According to r2SCAN, alpha-BeH2 (Ibam) has a lattice constant a of 4.113 Å, a lattice constant b of 8.976 Å and a lattice constant c of 7.652 Å. When BeH2 (Ibam) is measured, a = 4.16, b = 9.082, c = 7.707 Å (diffraction, on the paper's own axes).
At the r2SCAN+D4 level, delta3-MoN shows a lattice constant a of 5.720 Å and a lattice constant c of 5.625 Å. As measured, it has a = 5.725, c = 5.608 Å (hexagonal, superstructure cell with doubled axes).
According to r2SCAN+rVV10, TlSe-type TlS has a volume of 26 Å³ per atom. Experimentally, it has a volume of 25.76 Å³/atom (diffraction).
At the HSE06 level, ThSi2-type BaGe2 (I41/amd) shows an energy of formation of -0.5 eV per atom.